Computed values

When O6 Pb1 Sn1 Sr2 (space group I4/m, #87) (at 6 gigapascals) is calculated with DFT-PBE, the electron effective mass is 0.27 m_e.

When ZnCr2S4 (Fd-3m) is measured, the saturation moment per atom is 0.8571 μB (single crystal, in a saturating field, 1.5 K, pulsed-field magnetisation). We ran DFT-HSE06 on spinel ZnCr<sub>2</sub>S<sub>4</sub> and found that its magnetic moment is 0.86 μB/atom.

Experiment gives Ba1 O1 (phase not stated) an electron mass of 0.59 m_e (600 K, Hall mobility). We ran optB88-vdW on Ba1 O1 (space group P4/nmm, #129) and found that its electron effective mass is 0.54 m_e.

When In2GaAlO6 (space group Cm) (+0.8% uniaxial strain along [010]) is calculated with DFT-PBE (remark: doubtful), the hole mass (harmonic mean over directions) is 4.015 m_e.

We ran DFT (LDA) on Ta2 Ti3 (space group P3m1, #156) (remark: doubtful: it includes the strain energy of another functional's geometry) and found that its formation energy is 0.14 eV/atom.

When γ-AlH<sub>3</sub> (-4.5% (010) biaxial strain) is calculated with PET-OMat-S+D3(BJ) (machine-learned potential), the energy relative to the unstrained cell is 12.23 meV/atom and the mean in-plane stress, positive in tension is -4.819 GPa.

When Hf1 O8 Si1 Zr2 (space group Pm, #6) is calculated with DFT-r2SCAN, the hole mass (harmonic mean over directions) is 2.131 m_e.

When ZrTaSi2 (space group P4/mmm) is calculated with r2SCAN+rVV10, the computed band gap is 0.00 eV.

When Ba1 Na1 Si4 (space group P2/m, #10) is calculated with PET-OMAD-S (machine-learned potential), the formation energy is -0.20 eV/atom.

We ran DFT-PBEsol on GeCO4 (space group F-43m) and found that its electron effective mass is 0.58 m_e.

We ran DFT (LDA) on Hf3ZrO8 (space group P-4m2) (+1.6% biaxial strain in the (110) plane) and found that its electron effective mass is 0.90 m_e.

We ran rSCAN on Al1 Co1 Ni1 Ti1 (space group P4mm, #99) and found that its density of states within about 0.2 eV of the Fermi level is 0.448 states/eV per atom, its mean Fermi velocity is 4.165 10⁵ m/s, its spin polarisation near the Fermi level is 38.00 % and its largest spin moment on one atom is 1.234 μB.